Simulation summary

[revPBE] Ti4Ni2O (space group Fd-3m): isotropic shear modulus = 71.0 GPa, isotropic Young's modulus = 186 GPa, isotropic Poisson's ratio = 0.309, elastic constant C11 = 260 GPa, elastic constant C12 = 113 GPa, elastic constant C13 = 113 GPa; vs measured: Ti4Ni2O (phase not stated): Young's modulus = 261.9 GPa (reaction phase in brazed joint, nanoindentation)
[r²SCAN+rVV10] YAG (Y3Al5O12) (space group Ia-3d): isotropic shear modulus = 114 GPa, isotropic Young's modulus = 286 GPa, isotropic Poisson's ratio = 0.251, elastic constant C11 = 342 GPa, elastic constant C12 = 116 GPa, elastic constant C13 = 116 GPa; vs measured: shear modulus = 113 GPa, Young's modulus = 280 GPa (garnet, cubic), Poisson's ratio = 0.24, C11 = 333 GPa (cubic), C12 = 113 GPa (cubic)
[PBE+D3] thenardite-type cadmium orthosilicate: isotropic shear modulus = 41.0 GPa, isotropic Young's modulus = 110 GPa, isotropic Poisson's ratio = 0.345, elastic constant C11 = 177 GPa, elastic constant C12 = 62.8 GPa, elastic constant C13 = 127 GPa
[BLYP] FeCr2O4 (space group Fd-3m): isotropic shear modulus = 73.1 GPa, isotropic Young's modulus = 191 GPa, isotropic Poisson's ratio = 0.309, elastic constant C11 = 241 GPa, elastic constant C12 = 129 GPa, elastic constant C13 = 129 GPa; vs measured: shear modulus = 104.9 GPa (chromite, spinel, single crystal, 298 K), C11 = 322 GPa (chromite, spinel, single crystal, 298 K), C12 = 143.7 GPa (chromite, single crystal, 298 K)
[r2SCAN meta-GGA] half-Heusler BiPdEr: isotropic shear modulus = 42.9 GPa, isotropic Young's modulus = 111 GPa, isotropic Poisson's ratio = 0.295, elastic constant C11 = 142 GPa, elastic constant C12 = 64.3 GPa, elastic constant C13 = 64.3 GPa; vs measured: Young's modulus = 110 GPa (half-Heusler, polycrystal, PEM)
[HSE06 hybrid DFT] A15 trimolybdenum silicide: isotropic shear modulus = 150 GPa, isotropic Young's modulus = 383 GPa, isotropic Poisson's ratio = 0.274, elastic constant C11 = 532 GPa, elastic constant C12 = 157 GPa, elastic constant C13 = 157 GPa; vs measured: Young's modulus = 294.2 GPa (293 K), C11 = 505 GPa (single crystal, nanoindentation)
[rev-vdW-DF2] pyrite-type nickel disulphide: isotropic shear modulus = 48.8 GPa, isotropic Young's modulus = 127 GPa, isotropic Poisson's ratio = 0.296, elastic constant C11 = 156 GPa, elastic constant C12 = 77.0 GPa, elastic constant C13 = 77.0 GPa
[revTPSS] sinoite (disilicon dinitride oxide): isotropic shear modulus = 94.1 GPa, isotropic Young's modulus = 226 GPa, isotropic Poisson's ratio = 0.202, elastic constant C11 = 303 GPa, elastic constant C12 = 75.0 GPa, elastic constant C13 = 46.0 GPa; vs measured: shear modulus = 100 GPa (ceramic, extrapolated to zero porosity, MgO additive, ultrasonic phase comparison), Young's modulus = 220 GPa (ceramic, hot-pressed), Poisson's ratio = 0.2 (ceramic, extrapolated to zero porosity, MgO additive, ultrasonic phase comparison)
[rVV10] hausmannite (manganomanganic oxide): isotropic shear modulus = 41.5 GPa, isotropic Young's modulus = 112 GPa, isotropic Poisson's ratio = 0.353, elastic constant C11 = 237 GPa, elastic constant C12 = 91.3 GPa, elastic constant C13 = 95.3 GPa
[BLYP] rhodium triantimonide (space group #204): isotropic shear modulus = 46.3 GPa, isotropic Young's modulus = 114 GPa, isotropic Poisson's ratio = 0.234, elastic constant C11 = 144 GPa, elastic constant C12 = 35.3 GPa, elastic constant C13 = 35.3 GPa
[rev-vdW-DF2] C15 V2Hf: isotropic shear modulus = 3.03 GPa, isotropic Young's modulus = 9.03 GPa, isotropic Poisson's ratio = 0.490, elastic constant C11 = 158 GPa, elastic constant C12 = 149 GPa, elastic constant C13 = 149 GPa; vs measured: Poisson's ratio = 0.37 (300 K, ultrasonic), C11 = 128 GPa (Laves C15, 200 K), C12 = 102 GPa (Laves C15, 200 K)
[B3LYP] filled skutterudite Fe4CeP12 (space group #204): isotropic shear modulus = 127 GPa, isotropic Young's modulus = 294 GPa, isotropic Poisson's ratio = 0.161, elastic constant C11 = 317 GPa, elastic constant C12 = 57.9 GPa, elastic constant C13 = 57.9 GPa